First-principles data

La4 Sc1 Te5 [I4/mmm, No. 139] | r²SCAN+rVV10 | electric field gradient V_zz at Sc: -2.95 ×10²¹ V/m² | asymmetry parameter η of the Sc EFG tensor: 0.00 | magnitude of the Sc quadrupole coupling constant: 15.7 MHz | highest Sc NQR frequency: 3.37 MHz
Ba1 Fe1 O6 Po1 [C2, No. 5] | r²SCAN+U | electric field gradient V_zz at Po: 15.9 ×10²¹ V/m² | asymmetry parameter η of the Po EFG tensor: 0.91
Co5 P2 Pa1 [Immm, No. 71] | r2SCAN | electric field gradient V_zz at P: 3.04 ×10²¹ V/m² | asymmetry parameter η of the P EFG tensor: 0.33
Ti3Zn2Ga2 [Cmmm] | r2SCAN | electric field gradient V_zz at Zn: 3.97 ×10²¹ V/m² | asymmetry parameter η of the Zn EFG tensor: 0.77 | magnitude of the Zn quadrupole coupling constant: 11.7 MHz | highest Zn NQR frequency: 3.22 MHz | electric field gradient V_zz at Ga: -7.62 ×10²¹ V/m² | asymmetry parameter η of the Ga EFG tensor: 0.35
Cu1 Si1 Y1 [P-6m2, No. 187] | r2SCAN | electric field gradient V_zz at Y: -1.17 ×10²¹ V/m² | asymmetry parameter η of the Y EFG tensor: 0.00 | electric field gradient V_zz at Cu: 3.71 ×10²¹ V/m² | asymmetry parameter η of the Cu EFG tensor: 0.00 | magnitude of the Cu quadrupole coupling constant: 19.7 MHz | highest Cu NQR frequency: 9.86 MHz
Ir1 N2 Sr2 [I4/mmm, No. 139] | r2SCAN | electric field gradient V_zz at Sr: 2.65 ×10²¹ V/m² | asymmetry parameter η of the Sr EFG tensor: 0.00 | magnitude of the Sr quadrupole coupling constant: 19.5 MHz | highest Sr NQR frequency: 3.25 MHz | electric field gradient V_zz at N: -6.03 ×10²¹ V/m² | asymmetry parameter η of the N EFG tensor: 0.00
Zr4IrCu [Cmmm] | r2SCAN | electric field gradient V_zz at Cu: -4.11 ×10²¹ V/m² | asymmetry parameter η of the Cu EFG tensor: 0.04 | magnitude of the Cu quadrupole coupling constant: 21.9 MHz | highest Cu NQR frequency: 10.9 MHz
Sc2Au8Ga [Immm] | r2SCAN | electric field gradient V_zz at Sc: -1.73 ×10²¹ V/m² | asymmetry parameter η of the Sc EFG tensor: 0.57 | magnitude of the Sc quadrupole coupling constant: 9.21 MHz | highest Sc NQR frequency: 1.91 MHz | electric field gradient V_zz at Ga: 11.3 ×10²¹ V/m² | asymmetry parameter η of the Ga EFG tensor: 0.25
As1 Cs1 Li2 [Pmmn, No. 59] | r²SCAN+rVV10 | electric field gradient V_zz at Cs: -9.50 ×10²¹ V/m² | asymmetry parameter η of the Cs EFG tensor: 0.20 | magnitude of the Cs quadrupole coupling constant: 0.788 MHz | highest Cs NQR frequency: 0.168 MHz | electric field gradient V_zz at Li: 0.31 ×10²¹ V/m² | asymmetry parameter η of the Li EFG tensor: 0.01
Mg4 Ni2 Y1 [P4_2/mnm, No. 136] | r2SCAN | electric field gradient V_zz at Ni: 2.74 ×10²¹ V/m² | asymmetry parameter η of the Ni EFG tensor: 0.47 | magnitude of the Ni quadrupole coupling constant: 10.7 MHz | highest Ni NQR frequency: 5.57 MHz
Hf2 Te4 Ti1 [C2/m, No. 12] | r²SCAN+rVV10 | electric field gradient V_zz at Hf: -10.1 ×10²¹ V/m² | asymmetry parameter η of the Hf EFG tensor: 0.16 | magnitude of the Hf quadrupole coupling constant: 827 MHz | highest Hf NQR frequency: 177 MHz | electric field gradient V_zz at Ti: -3.26 ×10²¹ V/m² | asymmetry parameter η of the Ti EFG tensor: 0.07
Np1 O6 Pb1 Pt1 [P-31c, No. 163] | r2SCAN | electric field gradient V_zz at Pb: -11.3 ×10²¹ V/m² | asymmetry parameter η of the Pb EFG tensor: 0.00 | electric field gradient V_zz at O: 10.6 ×10²¹ V/m² | asymmetry parameter η of the O EFG tensor: 0.56 | magnitude of the O quadrupole coupling constant: 6.56 MHz | highest O NQR frequency: 1.87 MHz
Ce4 Rh12 Si1 [Im-3m, No. 229] | r2SCAN | electric field gradient V_zz at Si: 0.00 ×10²¹ V/m²
Ca1 Mg1 Pt1 [P-62m, No. 189] | r2SCAN | electric field gradient V_zz at Ca: -1.18 ×10²¹ V/m² | asymmetry parameter η of the Ca EFG tensor: 0.17 | magnitude of the Ca quadrupole coupling constant: 1.17 MHz | highest Ca NQR frequency: 0.249 MHz | electric field gradient V_zz at Mg: -0.72 ×10²¹ V/m² | asymmetry parameter η of the Mg EFG tensor: 0.55
Ni3 Zn2 [Fdd2, No. 43] | r2SCAN | electric field gradient V_zz at Zn: -1.38 ×10²¹ V/m² | asymmetry parameter η of the Zn EFG tensor: 0.79 | magnitude of the Zn quadrupole coupling constant: 4.08 MHz | highest Zn NQR frequency: 1.12 MHz
Bi1 In2 Pt8 [P4/mmm, No. 123] | r2SCAN | electric field gradient V_zz at In: -0.79 ×10²¹ V/m² | asymmetry parameter η of the In EFG tensor: 0.00 | magnitude of the In quadrupole coupling constant: 14.7 MHz | highest In NQR frequency: 2.45 MHz | electric field gradient V_zz at Bi: -11.3 ×10²¹ V/m² | asymmetry parameter η of the Bi EFG tensor: 0.00
Fe5 Se4 [I4/m, No. 87] | r2SCAN | electric field gradient V_zz at Se: -14.6 ×10²¹ V/m² | asymmetry parameter η of the Se EFG tensor: 0.44
Cu2 La1 Sn2 [I4/mmm, No. 139] | r2SCAN | electric field gradient V_zz at La: 2.16 ×10²¹ V/m² | asymmetry parameter η of the La EFG tensor: 0.00 | magnitude of the La quadrupole coupling constant: 10.8 MHz | highest La NQR frequency: 2.30 MHz | electric field gradient V_zz at Cu: -1.51 ×10²¹ V/m² | asymmetry parameter η of the Cu EFG tensor: 0.00
C14H14Cl2FeN3O3 [P-1, No. 2] | r²SCAN+rVV10 | electric field gradient V_zz at Fe: -4.03 ×10²¹ V/m² | asymmetry parameter η of the Fe EFG tensor: 0.83
La1 S3 Sb1 [P2_1/c, No. 14] | r²SCAN+rVV10 | electric field gradient V_zz at La: 11.8 ×10²¹ V/m² | asymmetry parameter η of the La EFG tensor: 0.94 | magnitude of the La quadrupole coupling constant: 58.7 MHz | highest La NQR frequency: 11.4 MHz | electric field gradient V_zz at Sb: -26.7 ×10²¹ V/m² | asymmetry parameter η of the Sb EFG tensor: 0.21
Pt1 Ru1 [R-3m, No. 166] | r2SCAN | electric field gradient V_zz at Ru: 1.15 ×10²¹ V/m² | asymmetry parameter η of the Ru EFG tensor: 0.00 | magnitude of the Ru quadrupole coupling constant: 12.8 MHz | highest Ru NQR frequency: 3.83 MHz
Ag2 Br6 Ge1 K2 [C2/m, No. 12] | r²SCAN+rVV10 | electric field gradient V_zz at K: -0.66 ×10²¹ V/m² | asymmetry parameter η of the K EFG tensor: 0.11 | magnitude of the K quadrupole coupling constant: 0.967 MHz | highest K NQR frequency: 0.484 MHz | electric field gradient V_zz at Ag: 11.1 ×10²¹ V/m² | asymmetry parameter η of the Ag EFG tensor: 0.59
O12 S3 Sb2 [R-3c, No. 167] | r2SCAN | electric field gradient V_zz at Sb: -26.0 ×10²¹ V/m² | asymmetry parameter η of the Sb EFG tensor: 0.00 | magnitude of the Sb quadrupole coupling constant: 341 MHz | highest Sb NQR frequency: 102 MHz | electric field gradient V_zz at S: -3.92 ×10²¹ V/m² | asymmetry parameter η of the S EFG tensor: 0.63
B2 Ir5 Mg2 W1 [P4/mbm, No. 127] | r2SCAN | electric field gradient V_zz at Mg: 0.34 ×10²¹ V/m² | asymmetry parameter η of the Mg EFG tensor: 0.28 | magnitude of the Mg quadrupole coupling constant: 1.63 MHz | highest Mg NQR frequency: 0.481 MHz | electric field gradient V_zz at W: -18.9 ×10²¹ V/m² | asymmetry parameter η of the W EFG tensor: 0.00
Cl2 Ge1 I1 K1 [P2_1/m, No. 11] | r²SCAN+rVV10 | electric field gradient V_zz at K: 0.79 ×10²¹ V/m² | asymmetry parameter η of the K EFG tensor: 0.54 | magnitude of the K quadrupole coupling constant: 1.16 MHz | highest K NQR frequency: 0.606 MHz | electric field gradient V_zz at Ge: -9.40 ×10²¹ V/m² | asymmetry parameter η of the Ge EFG tensor: 0.04
Al4 Cu3 La2 Pd1 [P-4m2, No. 115] | r2SCAN | electric field gradient V_zz at La: 4.92 ×10²¹ V/m² | asymmetry parameter η of the La EFG tensor: 0.01 | magnitude of the La quadrupole coupling constant: 24.5 MHz | highest La NQR frequency: 5.25 MHz | electric field gradient V_zz at Pd: 1.13 ×10²¹ V/m² | asymmetry parameter η of the Pd EFG tensor: 0.00
B4 Mg1 W1 [P6/mmm, No. 191] | r2SCAN | electric field gradient V_zz at Mg: 0.32 ×10²¹ V/m² | asymmetry parameter η of the Mg EFG tensor: 0.00 | magnitude of the Mg quadrupole coupling constant: 1.54 MHz | highest Mg NQR frequency: 0.463 MHz | electric field gradient V_zz at W: -0.47 ×10²¹ V/m² | asymmetry parameter η of the W EFG tensor: 0.00
Al2 Cr1 S4 [P-1, No. 2] | r2SCAN | electric field gradient V_zz at Al: -0.33 ×10²¹ V/m² | asymmetry parameter η of the Al EFG tensor: 0.60 | magnitude of the Al quadrupole coupling constant: 1.15 MHz | highest Al NQR frequency: 0.326 MHz | electric field gradient V_zz at Cr: -3.31 ×10²¹ V/m² | asymmetry parameter η of the Cr EFG tensor: 0.20
In [R-3m, No. 166] | r2SCAN | electric field gradient V_zz at In: -11.1 ×10²¹ V/m² | asymmetry parameter η of the In EFG tensor: 0.00 | magnitude of the In quadrupole coupling constant: 208 MHz | highest In NQR frequency: 34.6 MHz [experimental value: In (I4/mmm): quadrupole coupling 45.24 MHz (for In, for ¹¹⁵In, at 4.2 K, by nuclear quadrupole resonance, on a polycrystal)]
Cu4 La3 Rh2 [C2/m, No. 12] | r2SCAN | electric field gradient V_zz at Rh: 7.83 ×10²¹ V/m² | asymmetry parameter η of the Rh EFG tensor: 0.59
Rh2 Sc1 Si2 [I4/mmm, No. 139] | r2SCAN | electric field gradient V_zz at Sc: -1.20 ×10²¹ V/m² | asymmetry parameter η of the Sc EFG tensor: 0.00 | magnitude of the Sc quadrupole coupling constant: 6.37 MHz | highest Sc NQR frequency: 1.36 MHz | electric field gradient V_zz at Rh: 0.69 ×10²¹ V/m² | asymmetry parameter η of the Rh EFG tensor: 0.00
B2 Mg1 Ru5 Zr2 [P4/mbm, No. 127] | r2SCAN | electric field gradient V_zz at Mg: -0.32 ×10²¹ V/m² | asymmetry parameter η of the Mg EFG tensor: 0.00 | magnitude of the Mg quadrupole coupling constant: 1.56 MHz | highest Mg NQR frequency: 0.468 MHz | electric field gradient V_zz at Zr: 5.59 ×10²¹ V/m² | asymmetry parameter η of the Zr EFG tensor: 0.35